With rVV10, we obtain for Sn2TiSe4Te2 (space group C2/m) (remark: without LO-TO splitting) a top optical phonon of 229 cm-1.

With r²SCAN0, we obtain for Be2Zn3SSe4 (space group R3m, rhombohedral) (at 6 GPa) a volume of 18 Å³/atom.

Calculations on Sn3GeSe4 (space group Pm, monoclinic) (-1.5% uniaxial strain along [010]) with r²SCAN+rVV10 yield a volume of 26 Å³/atom.

With r²SCAN+D3(BJ), we obtain for AuC2N3 (space group Cmcm) (remark: doubtful) a hole mass (harmonic mean over directions) of 0.853 m_e.

With DFT-r2SCAN, we obtain for rock-salt calcium oxide (+0.8% uniaxial strain along [110]) a theoretical smallest direct gap of 4.550 eV. In the lab, unstrained CaO (NaCl type, Fm-3m) shows a smallest direct gap of 6.88 eV (single crystal, 2 K, direct gap at X point).

Calculations on LuRuZn2 (space group I4/mmm) with PET-OMAD-S (machine-learned potential) yield an energy of formation of -0.3 eV/atom.

With DFT (LDA), we obtain for rhombohedral graphite (carbon) (+3.38% shear strain between [1-100] and [11-20]) a lowest optical phonon at the zone centre (negative if imaginary) of 880.7 cm⁻¹.

Calculations on Mg3ZnO4 (space group P4/mmm, tetragonal) with DFT-r2SCAN yield a mean lattice thermal conductivity at 300 K of 22.04 W/(m K), a lattice thermal conductivity across the c axis at 300 K of 24.58 W/(m K), a lattice thermal conductivity along the c axis at 300 K of 16.97 W/(m K) and a mean lattice thermal conductivity at 300 K with a single isotope of each element of 22.87 W/(m K).

With r²SCAN+D3(BJ), we obtain for Hg3SbAs2P3 (space group Cm) a transverse speed of sound in a polycrystal of 1.445 km/s and an elastic Debye temperature of 161.7 K.

Calculations on LaRhF6 (space group R-3, rhombohedral) with N12 (remark: doubtful: it includes the strain energy of another functional's geometry) yield an energy of formation of -2.9 eV/atom.

With DFT-r2SCAN, we obtain for Cu3AsSe2S2 (space group Cmm2, orthorhombic) a density of states within about 0.4 eV of the Fermi level of 0.406 states/eV per atom, a highest zone-centre vibration of the computed cell of 313.1 cm⁻¹ and an energy of mixing from Cu3AsS4 and Cu3AsSe4 in the P-43m structure of 6.895 meV/atom.

With rVV10, we obtain for Sc2CrN3 (space group I4/mmm, tetragonal) (remark: not the ground state; doubtful: it includes the strain energy of another functional's geometry) an energy of formation of -1.5 eV/atom.

With PET-OMAD-S (machine-learned potential), we obtain for AgZnInS3 (space group Cm, monoclinic) a lowest optical phonon at the zone centre (negative if imaginary) of 42.66 cm⁻¹.

Calculations on LiZrPtIn (space group F-43m, cubic) (+1% biaxial strain in the (001) plane) with vdW-DF3-opt2 yield a volume of 17 Å³/atom.

Calculations on PtAg3 (space group Pm-3m, cubic) (at 2 GPa) with DFT-PBEsol (remark: doubtful) yield a density of states within about 0.2 eV of the Fermi level of 0.300 states/eV per atom.

Calculations on CaLa2O4 (space group Fd-3m, cubic) with DFT-r2SCAN (remark: without LO-TO splitting) yield a top optical phonon of 486 cm-1.

With DFT-PBEsol, we obtain for Ruddlesden-Popper strontium orthotitanate (space group I4/mmm, tetragonal) (+3% shear strain between [100] and [001]) a lowest optical phonon at the zone centre (negative if imaginary) of 112.4 cm⁻¹, a mean electronic relative permittivity of 5.031 and a long-wavelength refractive index (mean over directions) of 2.243. When unstrained Sr2TiO4 (I4/mmm) is measured, the electronic permittivity is 4.5 (powder, infrared reflectivity fit).

With DFT-PBEsol, we obtain for L12 FePd3 (space group Pm-3m, cubic) a net moment of 1.1 μB/atom. Experimentally, it has a saturation moment per atom of 1.09 μB (experimental moment per formula unit).

Calculations on Ga4Te3Se3 (space group P1, triclinic) with r²SCAN+D4 yield a theoretical band gap of 1.6 eV.

With DFT-r2SCAN, we obtain for MgLi2SnSSe3 (space group Cm, monoclinic) a volume of 25 Å³/atom.

With BEEF-vdW, we obtain for Ca2ScNbO6 (space group Fm-3m) (remark: doubtful) a hole mass (harmonic mean over directions) of 1.370 m_e.

With DFT-r2SCAN, we obtain for AuPN2 (space group I-42d) a hole mass (harmonic mean over directions) of 1.310 m_e.

With optB88-vdW, we obtain for In2AlBAs4 (space group Amm2, orthorhombic) (at 4 GPa) a volume of 22 Å³/atom.

With r²SCAN0, we obtain for CuAgZnGeS4 (space group I-4, tetragonal) a volume of 20 Å³/atom.